Calculations on zinc-blende AgCl (uniaxial strain ∥ [110]: +3%) with PBE (remark: without LO-TO splitting) yield a maximum zone-center phonon frequency (no LO-TO splitting) of 127 cm^-1. Measurements on unstrained AgCl (Fm-3m) find a highest zone-centre phonon of 105 cm⁻¹ (290 K, far-infrared reflection).

With PBE, we obtain for HfMoN2 (P-3m1) a volume of 11.0 Å³/atom.

With PBEsol, we obtain for SnCs2I6 (No. 225) (-1.5% isotropic strain within the (001) plane) a calculated VBM–CBM gap of 0.00 eV.

Calculations on TiZrSrBaO6 (No. 25) with TPSS yield a formation energy of -3.27 eV atom⁻¹.

Calculations on Co4B3 (No. 15) (uniaxial strain ∥ [100]: +0.5%) with PBEsol yield an average DOS within approximately ±0.4 eV of the Fermi level of 0.929 states/eV per atom, a near-EF spin polarization of -19.18 %, a highest spin moment of any atom of 0.252 μ_B, a strain energy of 0.237 meV per atom and an applied uniaxial stress (σ > 0 for tension) of 1.725 GPa.

Calculations on NiPtSi2 (No. 31) with WC yield an average DOS within approximately ±0.2 eV of the Fermi level of 0.279 states/eV per atom.

Calculations on CoCdSi2As2 (R3m) with SevenNet-l3i5 (machine-learned potential) yield a formation energy of -0.08 eV atom⁻¹.

Calculations on C9Si7 (Pm) with PBEsol yield a volume of 10.0 Å³/atom.

With PBEsol, we obtain for Ni9Fe2Mn (No. 164) a magnetization M of 1.18 μ_B/atom.

With HSE06@PBE, we obtain for Cd4BeSe2Te3 (No. 8) (uniaxial strain ∥ [001]: -2%) a calculated minimum direct band gap of 1.387 eV.

With MACE-MPA-0+D3(BJ) (machine-learned potential), we obtain for SnTi2O6 (No. 21) (remark: without LO-TO splitting) a maximum zone-center phonon frequency (no LO-TO splitting) of 881 cm^-1.

Calculations on NbTaO5 (No. 25) (-1% isotropic strain within the (100) plane) with PBE yield a strain energy of 2.917 meV per atom and an average of the two in-plane principal stresses (tension taken as positive) of -3.146 GPa.

Calculations on RbN2 (No. 139) (lattice fixed to that of CsN2) with r2SCAN yield an average DOS within approximately ±0.2 eV of the Fermi level of 0.840 states/eV per atom and an average Fermi velocity of 2.672 10⁵ m/s.

Calculations on orthorhombic PtSi (Pnma) (-1% biaxial strain in the (001) plane) with PBEsol yield an average DOS within approximately ±0.2 eV of the Fermi level of 0.238 states/eV per atom, a strain energy of 2.817 meV per atom and an average of the two in-plane principal stresses (tension taken as positive) of -2.950 GPa.

With PBEsol, we obtain for CaSe (No. 225) (lattice fixed to that of CaS) a calculated minimum direct band gap of 2.590 eV. In experiments on unstrained CaSe (NaCl type, Fm-3m), the smallest direct gap is 4.9 eV (single crystal, 2 K, direct gap at X point).

Calculations on WCdMg2Te6 (No. 87) with PBE yield an average DOS within approximately ±0.2 eV of the Fermi level of 0.685 states/eV per atom.

Calculations on Pb2NCl (No. 166) with PBE yield a calculated VBM–CBM gap of 0.00 eV.

With PBE, we obtain for InBPAs (No. 25) (remark: without LO-TO splitting) a maximum zone-center phonon frequency (no LO-TO splitting) of 589 cm^-1.

Calculations on RuTa2NbO8 (Cmmm) with r2SCAN (remark: doubtful: it includes the strain energy of another functional's geometry) yield a formation energy of -2.57 eV atom⁻¹.

Calculations on TiSiO4 (No. 5) with PBEsol (remark: doubtful) yield a hole eff. mass (directional harmonic avg.) of 1.691 m₀.

Calculations on Zr2AgInO6 (No. 121) (lattice fixed to that of InAgTi2O6) with r2SCAN yield a calculated VBM–CBM gap of 1.96 eV.

With PBEsol, we obtain for Ti2SiC (P-6m2) a ρ of 4.379 g/cc, a mean nearest-neighbour distance of 2.279 Å, a length of lattice vector a of 2.997 Å, a unit-cell edge length c of 6.620 Å and a mean distance between the carbon site and the 6 closest atoms of 2.147 Å.

Calculations on 4H-SnS2 (P63mc) with LDA (VWN) (remark: doubtful: it includes the strain energy of another functional's geometry) yield a ΔE relative to Fd-3m of -6.00 meV per atom.

Calculations on an ultrathin sheet of ReVS4 with HSE06 yield a conduction band minimum below the vacuum level of 4.43 eV.

With LDA, we obtain for Hf2ZrNiSi4 (Pm) (remark: doubtful: it includes the strain energy of another functional's geometry) a formation energy of -0.65 eV atom⁻¹.

Calculations on SnSSe (No. 12) with r2SCAN+rVV10 yield a hole eff. mass (directional harmonic avg.) of 0.489 m₀.

With PBEsol, we obtain for SnMg2O3 (No. 164) a volume of 11.4 Å³/atom.

Calculations on CuNiHf2 (No. 38) with SCAN yield a calculated VBM–CBM gap of 0.00 eV.

With PBE, we obtain for CsAgCl2 (P-3m1) an electron effective mass of 0.36 m₀.

Calculations on ZrHf2C3 (No. 139) (lattice fixed to that of Hf2TiC3) with PET-OMat-S (machine-learned potential) yield a min. optical phonon freq. at Γ (imag. as negative) of 139.8 cm^-1.

Calculations on Pd2LiAs (No. 225) with PBE+rVV10L yield a calculated VBM–CBM gap of 0.00 eV.

With r2SCAN, we obtain for an ultrathin sheet of SnSe2 a min. optical phonon freq. at Γ (imag. as negative) of 112.1 cm^-1.